DFT results

Rb2LiBi [Cmcm, No. 63]; HISS; average volume per atom: 41.5 Å³ per atom
RbGaGeCl6 [P312, No. 149]; DFT-PBEsol; orientationally averaged electronic relative permittivity εr,∞: 3.180; polarization-averaged long-wavelength refractive index: 1.783
CdIrNiPb [F-43m, No. 216]; DFT-PBEsol; lowest q = 0 optical phonon frequency ν_opt (minus sign if imaginary): 77.73 cm-1
WGa2 [R-3m, No. 166]; WC; E_f: 0.56 eV atom⁻¹
LiGaSnS4 [I-4, No. 82]; DFT-PBEsol; lowest q = 0 optical phonon frequency ν_opt (minus sign if imaginary): 93.78 cm-1; orientationally averaged electronic relative permittivity εr,∞: 5.632; polarization-averaged long-wavelength refractive index: 2.373; birefringence n∥ − n⊥ relative to the optic axis: 0.105
InGa5P5Sb [P3m1, No. 156]; DFT-PBEsol; K0: 71 GPa
La3SnN [Imm2, No. 44]; BLYP (remark: doubtful: it relaxed to a cell whose proportions differ from the given one's by over 8%); average volume per atom: 30.7 Å³ per atom
Al3NP2 [P63mc, No. 186]; DFT-r2SCAN; E_f: -0.74 eV atom⁻¹
NiTi [P21/m, No. 11]; PET-OMAD-S (machine-learned potential); average volume per atom: 13.3 Å³ per atom [measured: volume = 13.64 Å³/atom (diffraction)]
Ba3Sc4O9 [R-3, No. 148]; rigid-ion Morse (force field); K0: 130 GPa
Li2GeSe3 [Cc, No. 9]; DFT-PBEsol; K0: 29 GPa
InGa3P2Sb2 [R3m]; HISS+SOC (remark: doubtful: the gap is so narrow that the bands may be crossed or inverted); computed direct gap Eg,dir: 0.077 eV
CuBiTe [Pmn21]; DFT-PBEsol; arithmetic mean of the Voigt and Reuss shear moduli: 21.60 GPa; modulus of elasticity (Hill average): 58.55 GPa; ν (Hill average): 0.355; speed of sound (longitudinal, polycrystalline): 3.264 km/s; aggregate shear-wave velocity VS: 1.547 km/s; Debye temperature from elastic constants: 178.3 K
MgZnS2 [P3m1, No. 156], at a pressure of 4 GPa; B3LYP; computed energy gap: 4.19 eV
MoVC [I-42d, No. 122]; HSE12s; density of states within about 0.4 eV of the Fermi energy: 0.516 states/eV per atom
TiWSi [I4mm, No. 107]; MS0; average volume per atom: 14.8 Å³ per atom
Ca2AlNO2 [Cmc21, No. 36]; MS1; average volume per atom: 15.0 Å³ per atom
RuIrO4 [Cmmm, No. 65]; CHGNet 0.3.0 (machine-learned potential); lowest q = 0 optical phonon frequency ν_opt (minus sign if imaginary): -71.17 cm-1
Li2TlAsBr6 [R-3, No. 148]; MACE-MPA-0 (machine-learned potential); E_f: -1.12 eV atom⁻¹
Cs2SrMg2S4 [C2/m]; WC; E_f: -1.70 eV atom⁻¹
InAlN2 [Pmm2]; DFT-HSE06; computed direct gap Eg,dir: 2.000 eV [measured: Al0.5In0.5N (alloy, wurtzite, P63mc): optical gap = 2.56 eV (film, sputtered on sapphire, degenerate n-type 10^20-10^21 cm-3, Burstein-Moss shifted)]
PbCdSn2Se4 [C2/m, No. 12], (010) plane strained biaxially by +3%, remaining dimensions unchanged; PET-OMat-S (machine-learned potential) (remark: without LO-TO splitting); top zone-centre optical mode: 142 cm-1
MoAl2 [Cmmm, No. 65]; PET-OMat-S (machine-learned potential); average volume per atom: 15.3 Å³ per atom
SrNi2Cd [R-3m, No. 166]; DFT-HSE06 (remark: without LO-TO splitting); top zone-centre optical mode: 218 cm-1
TiMo7 [P4/mmm], -2% biaxial strain in the (001) plane; DFT-r2SCAN; εzz (z normal to the (001) plane): 1.393 %
SrCdC2N4 [R-3m, No. 166], 1/1 SL; DFT-PBEsol; K0: 77 GPa
AgCuF6 [P312, No. 149], shear strain of +2.4% between the [11-20] and [1-100] directions; DFT-HSE06; net magnetization: 0.00 μB per atom
Sn3Ge5 [P-4m2, No. 115], under biaxial strain of +0.75% in the (110) plane; MVS; computed direct gap Eg,dir: 0.637 eV
CdCN2 [R-3m, No. 166], (11-20) plane strained biaxially by +3%, remaining dimensions unchanged; DFT-r2SCAN; E_strain: 18.30 meV per atom; half-trace of the in-plane stress tensor (compression negative): 7.137 GPa
HfTiSe2Te2 [P3m1, No. 156], under biaxial strain of -1% in the (0001) plane; optB88-vdW; average volume per atom: 26.9 Å³ per atom
HfRuIrAl [F-43m], -1% uniaxial strain along [111]; vdW-DF2; lowest q = 0 optical phonon frequency ν_opt (minus sign if imaginary): 152.7 cm-1
ReSSe [C2/m, No. 12]; DFT (LDA) (remark: without LO-TO splitting); top zone-centre optical mode: 364 cm-1